DFT (r2SCAN) gives Sr3WO6 [P21/c] a volume per atom of 14.8 Å^3/atom.
r²SCAN+rVV10 predicts that Cu$_{2}$As$_{2}$Te$_{3}$I$_{2}$ [P$\bar{3}$m1] has a volume per atom of 27.7 Å^3/atom.
DFT (r2SCAN) gives LiCuF6 [R-3] a volume per atom of 10.9 Å^3/atom.
r²SCAN+U gives Fe$_{2}$MnLiO$_{4}$ [P1] a volume per atom of 9.8 Å^3/atom.
HSEsol predicts that NbTeCl [Pnma] has a volume per atom of 24.8 Å^3/atom.
DFT (r2SCAN) gives Li$_{2}$C$_{2}$O$_{4}$ [P$\bar{1}$] a volume per atom of 9.8 Å^3/atom.
r²SCAN+U gives SrCrO4 [P6222] a volume per atom of 18.4 Å^3/atom. Measurements on SrCrO4 (P21/c) find a volume of 14.26 Å³/atom (diffraction).
DFT (r2SCAN) gives Bi$_{4}$Pb$_{2}$Sb$_{2}$Te$_{11}$ [R$\bar{3}$m] a volume per atom of 35.5 Å^3/atom.